compound	space group	functional	formation energy per atom [eV per atom]	expt.
Ca₃Ag₂Al₇	R3̄m	r²SCAN	-0.34	-
scheelite-type YVO₄	-	r²SCAN	-3.27	-
monoclinic As₂Te₃	-	r2SCAN+D4	0.00	formation enthalpy -37.7 kJ/mol, or -0.0781 eV/atom (monoclinic, 298.15 K)
MoCo₃	P6̄m2	r²SCAN	0.26	MoCo3 (P63/mmc): formation enthalpy -21.2 kJ/mol (298 K, solid-electrolyte emf data)
Zn₂CoTa₂O₈	C2/c	r²SCAN	-2.36	-
MnAsO₄	P2₁/c	r²SCAN	-1.65	-
KTaCl6	C2/c	r2SCAN+rVV10	-1.86	-
KSrVO4	Pnma	r2SCAN+rVV10	-2.92	-